With r2SCAN+U, we obtain for delafossite copper(I) chromite (remark: without LO-TO splitting) a top optical phonon of 703 cm-1. In the lab, CuCrO2 (R-3m) shows a highest zone-centre phonon of 702.7 cm⁻¹ (3-layer polytype, powder, Raman). With r2SCAN meta-GGA, we obtain for γ-BIBO (T/K = 600) a cubic forces at classical thermal displacements percent of harmonic of 14, a four phonon percent of heat carrying phonons scattering of 10 and a tunnelling percent of conductivity of 38. With HSE06 hybrid DFT, we obtain for RbSc(SeO₃)₂ in P6₃mc an electronic permittivity of 2.97, a refractive index of 1.72, a birefringence of 0.205, a reflectance below the gap of 0.070 and an electronic polarisability of 15.9 Å³ per formula unit. With r2SCAN meta-GGA, we obtain for BaPb2BrF5 in P4/nmm a static permittivity of 22.1. Calculations on half-Heusler LuNiBi in F-43m (at 600 K) with r2SCAN meta-GGA yield a frequency below which heat is carried (50%) of 57 cm-1 and a frequency below which heat is carried (90%) of 113 cm-1. Calculations on CrTeS in F-43m (at 600 K) with r2SCAN meta-GGA yield a frequency below which heat is carried in 100 nm grains (50%) of 29 cm-1 and a frequency below which heat is carried in 100 nm grains (90%) of 83 cm-1. Calculations on hole-type charge carriers in Bi₂Sn₃Te₂S₄ in R-3m with HSE06 with spin–orbit coupling yield a Seebeck coefficient at 300 K (doping 1e+18 per cm³) of 265 μV/K, a Seebeck coefficient at 300 K (doping 1e+19 per cm³) of 300 μV/K, a Seebeck coefficient at 300 K (doping 1e+20 per cm³) of 142 μV/K and a Seebeck coefficient at 300 K (doping 1e+21 per cm³) of 23 μV/K. Calculations on AgMg(CO3)2 in P-1 (at 600 K) with r2SCAN meta-GGA yield a frequency below which heat is carried (50%) of 78 cm-1 and a frequency below which heat is carried (90%) of 225 cm-1.